r2SCAN meta-GGA run on FeCo6Ga3 (space group P2_1/m), -1.5% uniaxial strain parallel to [100] finished: volume per atom = 11.5 Å³ per atom
rev-vdW-DF2 run on NbWSn2Te8 (space group Pmm2) finished: volume per atom = 28.3 Å³ per atom
r2SCAN meta-GGA run on silica (space group I4_1/amd), -0.5% uniaxial strain parallel to [100] finished: volume per atom = 19.9 Å³ per atom [experiment: unstrained SiO2 (P3121): volume = 12.58 Å³/atom (diffraction)]
GGA-PBEsol run on Bi2TeO6 (space group Aea2) finished: volume per atom = 13.5 Å³ per atom
GGA-PBEsol run on HfFe5 (space group F-43m), -2% biaxial strain in the (001) plane finished: volume per atom = 12.2 Å³ per atom
rVV10 run on C10H7P3 (space group P-1) finished: volume per atom = 12.3 Å³ per atom
GGA-PBEsol run on Y3Co2Zn (space group P4/mmm) finished: volume per atom = 19.2 Å³ per atom
rev-vdW-DF2 run on C2I6Se (space group P2_1/m), at a pressure of 3 GPa finished: volume per atom = 31.2 Å³ per atom
HSE06 hybrid DFT run on LiGeBiSe3 (space group P3m1), ordered, space group P3m1, 50% unlike pairs finished: volume per atom = 23.9 Å³ per atom
GGA-PBEsol run on Cd6HgSe7 (space group R3m) finished: volume per atom = 28.4 Å³ per atom
rVV10 run on InB2N3 (space group P63/m), at 1 GPa finished: volume per atom = 11.2 Å³ per atom
PET-OMat-S (machine-learned potential) run on rhombohedral erbium oxyfluoride, ε_biax = -1% in the (0001) plane finished: volume per atom = 12.8 Å³ per atom